compound; space group; system; experimental value; method; calculated bandgap energy [eV]
Ti3FeIrGa3; P-6; -; -; HSE06; 0.0
FeB; P6̄m2, no. 187; -; FeB (Pnma): band gap 0 eV (a metal, no gap); r²SCAN; 0.0
Zn₂Sn; Fm3̄m, no. 225; -; -; MS-B86bl; 0.0
V2Sn; I4/mmm; -; -; PBEsol+DMFT; 0.0
Cs₄H₃Br; Pmmm, no. 47; -; -; HISS+SOC; 3.8
Pd₂In₃; P3̄m1, no. 164; -0.8% biaxial strain parallel to (0001); -; HSE03; 0.0
LiAgMoO₄; I4̄, no. 82; -; -; HSE06; 4.4
ZnSnP₂; P4̄m2, no. 115; -2% biaxial strain parallel to (001); ZnSnP2 (chalcopyrite, I-42d): band gap 1.45 eV (300 K, direct, undoped); PBEsol; 0.5
Cd₂Zn₂S₃Se; Amm2, no. 38; -; -; HSE06; 2.1
TiSnTe; P4/nmm, no. 129; -; -; HSE06; 0.0
Ni₃N; P6̄m2, no. 187; -; Ni3N (P6322): band gap 0 eV (metallic, no gap); PBEsol+SOC; 0.0
TaNi₄Al₅; P4/mmm, no. 123; -; -; HSE06; 0.0
perovskite YRuO₃; -; under biaxial strain of +2.4% in the (010) plane, other dimensions fixed; unstrained YRuO3 (Pnma): band gap 0.07 eV (temperature dependence of resistivity); PBEsol; 0.0
TaAu₂; P6₃/mmc, no. 194; -; -; HISS+SOC; 0.0
MgCd₃Te₄; I4̄2m, no. 121; -; -; GW (G₀W₀@PBEsol); 1.9
MgZnO₂; P6₃mc, no. 186; under 3 GPa; Mg0.5Zn0.5O (alloy): band gap 4.5 eV (film, metastable solid solution); DSH; 4.9
InAl₃P₄; Amm2, no. 38; -; -; vdW-DF3-opt2; 1.4
YVO₄; Cmcm, no. 63; -; YVO4 (zircon, I41/amd): band gap 3.8 eV (single crystal, optical absorption and reflectance); PBEsol+U; 3.5
SnPt3S8; C2/m; -; -; DD-RSH-CAM+SOC; 1.5
PbSnZn₂Te₄; I4̄, no. 82; -; -; PBEsol; 0.3
BaSrCa2P2O; I4mm; +0.5% uniaxial strain along [001]; -; LDA; 0.6
MgCu2SiS4; I-42m; -; MgCu2SiS4 (Pmn21): optical gap 3.2 eV (at an unstated temperature, by diffuse reflectance); ωB97X; 7.8
Hf₂NiIr; Fm3̄m, no. 225; -; -; WC; 0.0
HfTi3Ga4Sb4; I4mm; -; -; HISS; 0.0